DFT results

compound, symmetry, case, measured, method, result
HfTa2C2, Immm, -, -, DFT (r2SCAN), a-axis lattice constant 3.214 Å; unit-cell parameter b 4.337 Å; c lattice constant 9.819 Å; calculated density 13.70 g/cm³; ⟨dNN⟩ 2.199 Å
CdZn2S3, P3m1, -, -, DFT (PBEsol), a-axis lattice constant 3.885 Å; c lattice constant 9.634 Å; calculated density 4.474 g/cm³; ⟨dNN⟩ 2.348 Å; distance from sulfur to the closest atom in its first coordination shell 2.308 Å; maximum first-shell S–neighbour separation r_max 2.508 Å
C54-TiSi2, -, +1.2% uniaxial strain parallel to [100], "TiSi2 (Fddd): a = 4.8, b = 8.268, c = 8.552 Å (diffraction, on the paper's own axes); unstrained TiSi2 (orthorhombic, Fddd): density 3.9 g/cm³", DFT (r2SCAN), a-axis lattice constant 4.834 Å; unit-cell parameter b 8.222 Å; c lattice constant 8.506 Å; calculated density 4.088 g/cm³; ⟨dNN⟩ 2.532 Å; distance from silicon to the closest atom in its first coordination shell 2.523 Å
Rb2LiRhBr6, P-3m1, -, -, DFT (r2SCAN), a-axis lattice constant 7.380 Å; c lattice constant 6.430 Å; calculated density 4.162 g/cm³; ⟨dNN⟩ 2.746 Å; distance from rubidium to the closest atom in its first coordination shell 3.607 Å; maximum first-shell Rb–neighbour separation r_max 3.692 Å